Calculated properties

We ran PET-MAD-S 1.6 (machine-learned potential) on Sn₃SiSe₈ (C2/m, #12) and found that its cell volume per atom is 25.4 Å³/atom.
When WHfO₅ (Cm, #8) is calculated with PET-OMAD-S (machine-learned potential), the cell volume per atom is 14.1 Å³/atom.
When elemental selenium (P3₁21, #152) is calculated with PBE+D3(BJ), the cell volume per atom is 24.5 Å³/atom. In the lab, Se (P3121) shows a volume of 27.10 Å³/atom (diffraction).
We ran DFT-PBE on Sn₃C₂Ge (I4̄m2, #119) (uniaxial [110] strain of +1%) and found that its cell volume per atom is 21.0 Å³/atom.